Calculated properties

[r²SCAN] ordered AlP0.5As0.5 [R3m, No. 160], (11-20)-oriented surface, film thickness 5.9 Å: CBM depth below vacuum = 5.1 eV
[PBEsol] MgTe [Fm-3m], (110) surface, 12.5 Å film: CBM depth below vacuum = 4.2 eV
[r²SCAN] Ta2AgCu3 [P3m1, No. 156], tungsten on the tantalum site (next to 3 Ag, 3 Cu and 6 Ta), doped with 12.5% tungsten: lattice constant a = 2.769 Å, c-axis length = 13.51 Å, mean dopant-site bond length (CN = 12) = 2.817 Å, lattice volume change on a per-atom basis = -0.821 %
[HSE06@PBE] NaGe3P3 [Pmc2_1, No. 26]: theoretical largest energy gap near the Fermi level = 1.716 eV, theoretical HOMO-LUMO gap = 1.716 eV [measured: optical gap = 2.06 eV (at an unstated temperature, by diffuse reflectance)]
[r2SCAN+SOC] Pb4C3Ge [P-4m2], neutral Pb vacancy (next to 4 C), 32-atom cell, from the pure elements (remark: doubtful: it includes the strain energy of another functional's geometry): formation energy E_f = 3.9 eV
[PBEsol] wurtzite AlP [P6_3mc, No. 186]: lattice constant a = 3.862 Å, c-axis length = 6.340 Å
[HSE06@PBE] alpha-ZnP2, (001)-oriented surface, film thickness 18.4 Å: ionization potential (IP) = 5.5 eV
[HSE06@PBE] Zr2O2TeS [P2_1, No. 4]: theoretical VBM–CBM gap = 2.7 eV
[rev-vdW-DF2] V3Sb2 [R-3m, No. 166]: DOS within ~0.4 eV of EF = 0.813 states/eV per atom
[r²SCAN] PdNiGeSi [Pmn2_1, No. 31], (100)-oriented surface, film thickness 6.7 Å: surface energy σ = 1.4 J/m²
[LDA] YAgF4 [R-3m, No. 166], (11-20)-oriented surface, film thickness 6.0 Å: theoretical VBM–CBM gap = 2.5 eV
[r²SCAN] SnGeCSi5 [P1]: lattice constant a = 3.756 Å, lattice parameter b = 6.564 Å, c-axis length = 6.565 Å